First-principles data

WTa (P4/nmm), (2+2) SL; r2SCAN; average volume per atom 16.8 Å³/atom
GaScY2N4 (R-3m); PET-OMat-S (machine-learned potential); average volume per atom 12.7 Å³/atom
rock-salt LiF, P = 6 GPa; r2SCAN; average volume per atom 7.4 Å³/atom; vs experiment: LiF (Fm-3m) at ambient pressure: volume = 8.17 Å³/atom (diffraction)
BiTlTe2 (R-3m); LDA; average volume per atom 32.3 Å³/atom